Simulation summary

## Zn₂CdMg₂Se₅ (space group Imm2), (100) face, t_film = 8.2 Å
DFT-LDA results
electron affinity χ: 4.20 eV

## RuW₂Ta₃ (space group P4/mmm), (110) face, t_film = 6.8 Å
r2SCAN+SOC results
electron work function: 4.75 eV

## Sn₂S₃Se (space group P3m1), substitutional Al impurity at the Sn site (Al(Sn)) (next to 6 S), 1 of 8 replaced
rev-vdW-DF2 results
remark: doubtful
net μ_spin per cell: 0.019 Bohr magnetons
maximum site-projected spin moment: 0.002 Bohr magnetons

## wurtzite GaP (space group P63mc), Au substituting for Ga, 1 in 18
HSE06 hybrid DFT results
computed largest energy gap near the Fermi level: 1.739 eV
computed energy gap between occupied and unoccupied states: 0.000 eV
expt.: GaP (wurtzite, P63mc): band gap 2.13 eV (nanostructure, 4 K)

## Li6Sn2SiF18 (space group P3)
HSE06 hybrid DFT results
crystal density: 3.576 g/cm3
mean NN distance: 1.883 angstrom
unit-cell parameter a: 8.626 angstrom
unit-cell parameter c: 4.678 angstrom
Sn–neighbour distance averaged over the 6 closest atoms: 1.967 angstrom
Si–neighbour distance averaged over the 6 closest atoms: 1.696 angstrom

## Co₃RuSr₂Ge₄ (space group C222), substitutional Au impurity at the Co site (Au(Co)) (site 2 of 3), 1 of 9 replaced
DFT (PBEsol) results
remark: doubtful: it relaxed to a cell whose proportions differ from the given one's by over 8%
mean density of states in a window of roughly ±0.4 eV centred on EF: 0.591 states/eV per atom
spin polarization near EF: 4.30 %
net μ_spin per cell: 1.895 Bohr magnetons
maximum site-projected spin moment: 0.726 Bohr magnetons

## AlIn₄Ti₅ (space group P4/mmm), (101) face, t_film = 5.8 Å
DFT (PBEsol) results
mean density of states in a window of roughly ±0.2 eV centred on EF: 1.738 states/eV per atom

## Rh₃YB₂ (space group P6/mmm), substitutional C impurity at the B site (C(B)), 1 of 12 replaced
SOGGA results
mean density of states in a window of roughly ±0.4 eV centred on EF: 0.381 states/eV per atom

## δ-Ni₂Al₃ (space group P3̄m1)
r2SCAN+rVV10 results
mean density of states in a window of roughly ±0.2 eV centred on EF: 0.235 states/eV per atom

## Ta2W3S9Se (space group R3m), neutral S vacancy (site 5 of 9), 45-atom cell, from the pure elements
optB88-vdW results
remark: doubtful: it includes the strain energy of another functional's geometry
formation energy: 3.24 eV

## Al₃Zn₄La₂Si (space group P4̄m2), neutral antisite Si on the Zn sublattice (Si(Zn)) (site 2 of 3), 40-atom supercell, referenced to the pure elements
HSE06 hybrid DFT results
remark: doubtful: it includes the strain energy of another functional's geometry
formation energy: 0.12 eV

## PbSn2SSe2 (space group I4/mmm), (110) surface, 11.8 Å film
DFT (PBEsol) results
computed direct gap Eg,dir: 0.487 eV

## GaPd₂SrSi (space group P4/nmm), (100) face, t_film = 6.4 Å
r2SCAN meta-GGA results
electron work function: 3.47 eV

## AlCaSiN₃ (space group P2₁), (100) face, t_film = 4.9 Å
N12-SX results
computed direct gap Eg,dir: 2.778 eV
expt.: bulk AlCaSiN3 (alloy, Cmc21): band gap 5.0 eV

## AuKRbSb (space group P2₁/m)
M11 results
computed largest energy gap near the Fermi level: 5.749 eV
computed energy gap between occupied and unoccupied states: 5.749 eV

## Si₂CN₄ (space group Aea2), substitutional Ir impurity at the Si site (Ir(Si)), x_Ir = 25%
r2SCAN meta-GGA results
net μ_spin per cell: 1 Bohr magnetons
maximum site-projected spin moment: 0.407 Bohr magnetons